At the r2SCAN+rVV10 level, Lu2PSe (I41/amd) shows a volumetric mass density of 8.97 g/cm3, an energy above the convex hull of competing phases of 22 meV/atom, a crystal binding energy relative to isolated atoms of 5.76 eV/atom and a density of states at the Fermi level of 0.27 per eV per atom. According to Boltzmann equation in PBEsol, Ba4Zn4Sn19 (I-43m) (temperature: 300) has an average phonon thermal conductivity at 300 K from Boltzmann transport with the PBEsol functional of 0.44 W/m·K, a PBEsol Boltzmann-transport lattice thermal conductivity κ$_l$ along the lowest-κ direction at 300 K of 0.44 W/m·K, a lattice thermal conductivity anisotropy κ$_{max}$/κ$_{min}$ at 300 K (PBEsol, BTE) of 1.00, an average fractional linewidth Γ/ω at T = 300 K from the phonon BTE with PBEsol force constants of 2.94 % and an interband tunnelling share of κ$_{lat}$ at 300 K (Boltzmann equation, PBEsol functional) of 29.97 %. At the r²SCAN level, LiGaP2S6 (R3) shows a bulk modulus of 22 GPa. At the Boltzmann equation in PET-MAD, on a structure that the potential relaxed and DFT didn't level, hexagonal W$_3$Zn$_2$O$_8$ (P6$_3$mc) (temperature: 300) shows a wave-like tunneling fraction of κ$_L$ at 300 K from the Boltzmann transport equation with a machine learning potential of 1.81 %, a proportion of heat-carrying phonon scattering due to 4-phonon interactions at 300 K (Peierls-Boltzmann equation, machine-learning force field) of 4.7 %, a Λ$_{50}$ at 300 K (phonon BTE, MLIP) of 74.1 nm, a MLIP lattice thermal conductivity in the a direction at 300 K from the phonon BTE of 14.74 W/m·K, a lattice thermal conductivity along the b axis at 300 K from the Boltzmann transport equation with a machine-learning potential of 14.74 W/m·K and a κ$_L$ along c at 300 K (MLIP-BTE) of 6.96 W/m·K. At the r²SCAN level, Tl8Cd3Zn9Te16 (P2) shows a V/N of 32.2 A^3/atom. According to a learned potential, at 300 K with vibrations, on a structure that the potential relaxed and DFT didn't, cubic Al$_6$Ga$_6$NiLa$_4$ (Im$\bar{3}$m) has a V(300 K) from an ML potential including phonons of 20.48 A^3/atom. According to strained cells' stresses (r2SCAN+rVV10), rhombohedral Bi$_3$YTe$_6$ (R$\bar{3}$m) (temperature: 900, bands: hse06, carriers: holes, doping: 19) has an input longitudinal modulus for the AMSET calculation of 51 GPa. According to HSE06+D3, trigonal ZnMgP$_2$S$_6$ (P$\bar{3}$1c) has an enthalpy of formation of -0.72 eV/atom. At the PBEsol level, orthorhombic NiHoC$_2$ (Amm2) shows an electrical resistivity of a square nanowire 8 nm wide at 300 K of 45.5 μΩ-cm. According to r²SCAN, cubic ScAgS$_2$ (Fd$\bar{3}$m) has a net magnetization of 0.00 Bohr magnetons per atom. At the r²SCAN level, KAg2SbS4 (I-42m) shows a V/N of 25.4 A^3/atom. Experiment gives it a volume of 25.01 Å³/atom (diffraction). At the HSE06+D3 level, TlNdO3 (R-3) shows an enthalpy of formation of -2.04 eV/atom. At the r2SCAN+U level, the (311) surface of orthorhombic V$_2$Nb$_2$TiO$_6$ (Cmcm) (remark: may be polar) shows an E$_{surf}$ of 1.77 J/m2. At the r²SCAN level, orthorhombic Be$_2$MgO$_3$ (Cmc2$_1$) shows a net magnetization of 0.00 Bohr magnetons per atom. According to r2SCAN+rVV10, the (010) surface of orthorhombic IrPSe (Pca2$_1$) has an E$_{surf}$ of 1.22 J/m2. At the r²SCAN level, MgCu2 (Fd-3m) shows a volumetric mass density of 5.97 g/cm3, an energy above the convex hull of competing phases of -56 meV/atom, a crystal binding energy relative to isolated atoms of 3.29 eV/atom and a density of states at the Fermi level of 0.39 per eV per atom. In experiments on MgCu2 (Fd-3m), the density is 5.76 g/cm³ (single crystal, 298 K). According to r²SCAN, Ca5Pb3Zr8O24 (Pmc21) (temperature: 300) has a four-phonon contribution to the total scattering rate of heat-carrying phonons at 300 K (BTE, r2SCAN) of 22.3 % and a phonon MFP at 50% of cumulative κ$_L$ at 300 K from the Boltzmann transport equation with r2SCAN of 1.4 nm. At the Boltzmann equation in r2SCAN+rVV10 level, tetragonal AlInP$_2$ (P$\bar{4}$m2) (temperature: 300) shows an isotropically averaged lattice contribution to the thermal conductivity at 300 K (vdW-corrected r2SCAN) of 37.6 W/m·K, a minimum principal component of κ$_{ph}$(300 K) from the BTE at the r²SCAN level of 28.95 W/m·K, a max/min LTC anisotropy at 300 K (DFT-r2SCAN + BTE) of 1.45, a r2SCAN BTE mode-averaged phonon linewidth normalized by frequency at 300 K of 0.57 % and a fraction of the phonon thermal conductivity carried by interband tunneling at 300 K (r2SCAN BTE) of 0.20 %. According to r2SCAN, intrinsic part, bands filled at 300 K, Sb2AsSe (Cm) has a SHC for spin along the spin-current direction (r2SCAN) of 221 ħ/e S/cm and an intrinsic spin Hall conductivity calculated with r²SCAN of 198 ħ/e S/cm. According to r2SCAN+D4, monoclinic As$_2$O$_3$ (arsenic trioxide) (P2$_1$) has an enthalpy of formation of -1.29 eV/atom. Experimentally, As2O3 (claudetite, P21/c) has a formation enthalpy of -157.2 kcal/mol. According to PBEsol, the (221) surface of cubic GaSc$_3$O (Pm$\bar{3}$m) has an E$_{surf}$ of 1.60 J/m2. At the r²SCAN level, orthorhombic Y$_3$O$_4$Br (Cmcm) shows a calculated energy band gap of 4.43 eV. According to r2SCAN, Reuss's bound at 300 K, rhombohedral WAl$_2$N$_4$ (R$\bar{3}$) has a B$_R$ (300 K, r2SCAN) of 171.8 GPa. At the r²SCAN level, tetragonal zircon bismuth vanadate shows an electronic dielectric permittivity ε$_{el}$ (r2SCAN meta-GGA) of 5.35. According to r²SCAN, orthorhombic NiMoTaB$_2$ (Imm2) has a volumetric mass density of 11.20 g/cm3, an energy above the convex hull of competing phases of -21 meV/atom, a crystal binding energy relative to isolated atoms of 6.78 eV/atom and a density of states at the Fermi level of 0.39 per eV per atom. At the HSE06 level, monoclinic PtMnO$_4$ (P2/m) shows a calculated direct band gap of 1.27 eV. According to r²SCAN, the (2$\bar{1}$$\bar{1}$3) surface of rhombohedral Sn$_6$Tl$_6$MgRb$_6$ (R$\bar{3}$) has an E$_{surf}$ of 0.29 J/m2. At the BSE on r2SCAN level, rhombohedral NF$_3$ (nitrogen trifluoride) (R3m) shows a X-ray linear dichroism (XLD) at the fluorine K edge of 2.97 Mb and a BSE depth of the lowest-energy F K-edge XAS peak below the CBM of 8.6 eV. According to r²SCAN, the (112) surface of tetragonal Sn$_2$Pt$_2$HfLu (I$\bar{4}$2d) has an E$_{surf}$ of 1.52 J/m2. At the Boltzmann equation in r2SCAN+U level, InMoO4 (Cmmm) shows a wave-like tunneling fraction of the lattice thermal conductivity at 300 K from the Boltzmann transport equation with r2SCAN+U of 2.35 % and an average frequency-normalised phonon broadening at 300 K at the r2SCAN+U level of 2.3 %. At the r²SCAN level, tetragonal TiScCN (P4/mmm) shows a bulk modulus of 233 GPa. According to r²SCAN, orthorhombic GePS (Pnma) has a bulk modulus of 33 GPa.